Calculated properties

LiZnSb in P63mc (+2.4% uniaxial strain along [010]) was studied in GLLB-SC, where its calculated energy band gap equals 0.55 eV.
Within GGA-PBE, lanthanum silver oxysulfide (LaAgOS) in P3m1 is found to have a ΔE_f of -1.74 eV/atom.
Sn₂Cs₂Br₃I₃ in Cmmm (uniaxial strain ∥ [100]: -1%) was studied in GGA-PBEsol, where its strain energy per atom equals 0.612 meV/atom and its longitudinal stress in uniaxial tension (+) or compression (−) equals -0.471 GPa.
Within GW (G₀W₀@LDA), GaAl2AsSb2 in Cm is found to have a calculated energy band gap of 1.25 eV.
Within LDA, AlIn₃Cu₄O₈ in C2/m is found to have a volume of 12.5 A^3/atom.
Cr₃Se₄ in C2/m (NM calculation) was studied in revTPSS, where its N(E) within ~0.4 eV of E_F equals 0.907 states/eV per atom and its E − E(FM start) equals 502.8 meV per Cr atom.
Within GGA-PBE, a two-dimensional structure of zirconium ditelluride (ZrTe₂) is found to have a WF of 4.88 eV.
Ge₄OS₃ in Pm (uniaxial strain ∥ [010]: -2.4%) was studied in rev-vdW-DF2, where its strain energy per atom equals 2.674 meV/atom and its longitudinal stress in uniaxial tension (+) or compression (−) equals -1.836 GPa.
Si₆Ge₅Sn in P3m1 (uniaxial strain ∥ [0001]: +1%) was studied in GGA-PBEsol, where its avg. transverse strain ε_T equals -0.195 %.
CoCu3 in R-3m was studied in GGA-PBE, where its N(E) within ~0.2 eV of E_F equals 0.666 states/eV per atom, its average electron speed at the Fermi level equals 4.344 10⁵ m/s, its degree of spin polarisation around E_F equals -52.82 % and its maximum local spin moment equals 1.683 μ_B.
Within PBE+D3, Cd2SnCuO4 in P4mm is found to have a ΔE_f of -0.81 eV/atom.
Experimentally, unstrained NaPN2 (I-42d) has a volume of 10.78 Å³/atom (diffraction). Within GGA-PBEsol, chalcopyrite NaPN₂ in I4̄2d ((001) biaxial strain, ε = -2.4%) is found to have a volume of 10.6 A^3/atom.